DFT results

compound	space group	case	observed	method	result
hcp Ag	P63/mmc	-	volume = 17.81 Å³/atom (diffraction)	SCC-DFTB (tight binding)	mean atomic volume 19 Å^3/atom
3R-MoS2	R3m	sheet, 1 layer	-	non-SCC DFTB+LJ (tight binding)	computed energy gap 2.1 eV
wurtzite ZnS	No. 186	(11$\bar{2}$0) surface plane, 7.6 Å thick layer	-	GGA-PBEsol	surface energy σ 0.5 J/m²
HfTeS2	P21/m	sheet, 1 layer	-	RPBE	computed energy gap 0.0 eV
LiCuHf$_2$Se$_5$	No. 63	-	-	revPBE	average electron effective mass 0.52 m_e
B27 FeB	-	(001) surface plane, 4.0 Å thick layer	-	MACE-MPA-0 (machine-learned potential)	surface energy σ 2.8 J/m²
ZrCuSi$_2$	No. 129	(100) surface plane, 3.7 Å thick layer	-	GGA-PBEsol	surface energy σ 1.9 J/m²
AlGaP2	P-4m2	-	-	r2SCAN meta-GGA	mean atomic volume 21 Å^3/atom
MoSeS	No. 164	Bi substitutional on Mo (next to 6 Se), 8.33% Bi-doped	-	PBE+D3(BJ)	computed E$_{LUMO}$ − E$_{HOMO}$ 0.000 eV
Ga3PAs2	Cm	-	-	PET-OMAD-S (machine-learned potential)	mean atomic volume 22 Å^3/atom
ordered Sn$_{0.5}$Ge$_{0.5}$S$_{0.25}$Se$_{0.75}$	No. 6	-	-	HSE06@PBE	computed energy gap 1.0 eV
ScAlTaNbO$_8$	No. 3	-	-	GGA-PBEsol	average distance between Sc and its 6 nearest neighbours 2.081 Å; average distance between Al and its 6 nearest neighbours 1.941 Å
Zr3CN2	P-3m1	neutral Zr vacancy (next to 3 C and 3 N), 24-atom cell, from the pure elements	-	GGA-PBEsol	formation energy 5.8 eV
ordered Mg$_{0.5}$Zn$_{0.5}$O	No. 166	(11$\bar{2}$0) surface plane, 6.0 Å thick layer	Mg0.5Zn0.5O (alloy): band gap = 4.5 eV (film)	HSE06@PBE	computed energy gap 2.8 eV
ZrTa$_2$C$_3$	No. 71	(001) surface plane, 4.8 Å thick layer	-	vdW-DF-cx	average DOS within approximately ±0.2 eV of the Fermi level 0.686 states/eV per atom
ordered CoCuIn$_{1.5}$Al$_{1.5}$	No. 6	-	-	PET-OMat-S (machine-learned potential)	G$_{VRH}$ 51.39 GPa; VRH Young's modulus 131.2 GPa; highest Gamma-point phonon wavenumber of the calculated cell 342.3 cm-1